YSc (space group P-6m2), +2.4% biaxial strain in the (0001) plane, other dimensions held
functional: DFT (PBEsol)
remark: without LO-TO splitting
top optical phonon: 191 cm-1

K4SnTe4 (space group P-43m, no. 215)
functional: DFT (PBE)
remark: without LO-TO splitting
top optical phonon: 176 cm-1

cesium hexabromoselenate (Cs2SeBr6) (space group Fm-3m, no. 225), -2.4% uniaxial strain parallel to [111]
functional: DFT (PBEsol)
remark: without LO-TO splitting
top optical phonon: 220 cm-1

Na2Zn (space group I4/mcm)
functional: DFT (PBE)
remark: doubtful; without LO-TO splitting
top optical phonon: 153 cm-1

MgCu2 (space group Fd-3m), at 5 GPa
functional: EAM (force field)
remark: without LO-TO splitting
top optical phonon: 313 cm-1

α-nickel monosulfide, +3.6% (0001) biaxial strain, out-of-plane dimension fixed
functional: MACE-MPA-0 (machine-learned potential)
remark: without LO-TO splitting
top optical phonon: 239 cm-1
observed: unstrained NiS (R3m): highest zone-centre phonon 370 cm⁻¹ (Raman)

NaAgSe (space group P4/nmm)
functional: PET-OMat-S (machine-learned potential)
remark: without LO-TO splitting
top optical phonon: 157 cm-1

cubic cerium dioxide, +4.5% [111] uniaxial strain, lateral dimensions fixed
functional: DFT (PBE)
remark: without LO-TO splitting
top optical phonon: 392 cm-1
observed: unstrained CeO2 (fluorite, Fm-3m): highest zone-centre phonon 465 cm⁻¹

bismuth telluride bromide (BiTeBr) (space group Pnma, no. 62)
functional: rVV10
remark: without LO-TO splitting
top optical phonon: 144 cm-1
observed: BiTeBr (ambient-pressure layered phase, BiTeI type, P3m1): highest zone-centre phonon 152 cm⁻¹ (single crystal, 300 K, Raman spectroscopy)

tetragonal perovskite BTO, at a pressure of 4 GPa
functional: rigid-ion Morse (force field)
remark: doubtful; without LO-TO splitting
top optical phonon: 664 cm-1
observed: BaTiO3 (tetragonal perovskite, P4mm) at ambient pressure: highest zone-centre phonon 520 cm⁻¹ (powder, 300 K, Raman spectroscopy)

t-zirconium dioxide, +3% [001] uniaxial strain, lateral dimensions fixed
functional: rigid-ion Morse (force field)
remark: doubtful: this method may have relaxed the cell to another structure than the given one; without LO-TO splitting
top optical phonon: 707 cm-1
observed: unstrained ZrO2 (tetragonal, P42/nmc): highest zone-centre phonon 648 cm⁻¹ (powder, Raman spectroscopy)

ScNiZn (space group Cmcm, no. 63)
functional: DFT (PBEsol)
remark: without LO-TO splitting
top optical phonon: 249 cm-1

K4CdP2 (space group R-3m, no. 166)
functional: DFT (PBEsol)
remark: without LO-TO splitting
top optical phonon: 344 cm-1
observed: highest zone-centre phonon 355 cm⁻¹ (powder, far-infrared absorption)

InGaAlSb3 (space group Imm2), +1% uniaxial strain along [001]
functional: DFT (PBEsol)
remark: without LO-TO splitting
top optical phonon: 315 cm-1

Au3In2 (space group C2/m)
functional: DFT (PBEsol)
remark: without LO-TO splitting
top optical phonon: 172 cm-1

Zn2ScAl3O8 (space group Cm, no. 8)
functional: SevenNet-l3i5 (machine-learned potential)
remark: without LO-TO splitting
top optical phonon: 700 cm-1